Simulation summary

1. monoclinic La$_2$Y$_3$LuO$_9$ (space group #8), neutral Lu$_{\mathrm{Y}}$ (site 3 of 3), 30-atom supercell, referenced to the pure elements: LAK (remark: doubtful: it includes the strain energy of another functional's geometry) formation enthalpy 0.1 eV
2. monoclinic LiNbO$_3$ (0 0 1) (space group #15), t$_{film}$ = 14.7 Å: PBEsol γ$_{surf}$ 2.3 J/m²
3. fcc Ni (1 1 1), t$_{film}$ = 6.1 Å: LDA WF 5.1 eV; vs measured: work function = 5.27 eV ((111) face, ultraviolet photoemission)
4. tetragonal HgIn$_2$ (space group #139), Cd$_{\mathrm{In}}$, Cd doping level: 10%: PBEsol lattice constant a 3.327 angstrom, unit-cell edge length c 13.16 angstrom, average distance from the impurity site to the 12 nearest atoms 3.238 angstrom, relative change in volume per atom -1.507 %
5. trigonal SiGe$_5$C$_6$ (10-10) (space group #157), t$_{film}$ = 14.3 Å: PBEsol ionization potential 4.5 eV
6. face-centered cubic Co, Cu$_{\mathrm{Co}}$, 1/27 substitution: PBE substitutional energy 0.4 eV
7. tetragonal Mg$_3$H$_2$Cl$_4$ (space group #139): PBEsol (remark: without LO-TO splitting) highest Γ-point phonon frequency 1673 cm⁻¹
8. InGaSe2 (space group P3m1), Zn substituting for Ga (site 1 of 2), 1 in 8: TASK (remark: doubtful: the moment doesn't fit the electron count, so bands are partly filled on this k-mesh) M$_{tot}$ per cell 0.556 Bohr magnetons, maximum spin magnetic moment on a single atom 0.026 Bohr magnetons
9. hexagonal close-packed Al (11-20), t$_{film}$ = 5.7 Å: LDA γ$_{surf}$ 1.1 J/m²; vs measured: Al (fcc, Fm-3m): mean surface energy = 1.14 J/m²
10. Hg$_2$ZnTe$_3$, (010) surface slab, parent-cubic {110} orientation, thickness of about 13 Å, with replacement of the outermost tellurium by sulfur: PBEsol ionization potential 5.1 eV
11. orthorhombic RuAsP (1 0 0) (space group #31), t$_{film}$ = 7.3 Å: r²SCAN computed band-gap energy 0.0 eV; vs measured: bulk RuAsP (phase not stated): optical gap = 0.8 eV (298 K, approximate, sintered powder, diffuse reflectance)
12. trigonal Cs$_3$BiSbBr$_9$ (space group #156): PBEsol isotropic aggregate V$_P$ 2.094 km s⁻¹, speed of sound (shear waves, polycrystal) 1.164 km s⁻¹, θ$_D$ from elastic constants 115.4 K
13. tetragonal WGeSi (1 1 0) (space group #107), t$_{film}$ = 9.2 Å: PBE (remark: doubtful: it includes the strain energy of another functional's geometry) γ$_{surf}$ 2.0 J/m²
14. orthorhombic SnO$_2$ (space group #65), Bi$_{\mathrm{Sn}}$ (site 2 of 2), +1% biaxial strain in the (110) plane, 1/8 doping: PBEsol substitutional energy 2.6 eV
15. Ti2N2O (space group Cc), C substituting for N (site 1 of 2), 25% C: r²SCAN M$_{tot}$ per cell 1 Bohr magnetons, maximum spin magnetic moment on a single atom 0.320 Bohr magnetons
16. orthorhombic PtPdAuIn (1 1 0) (space group #25), t$_{film}$ = 9.5 Å: vdW-DF2 WF 4.8 eV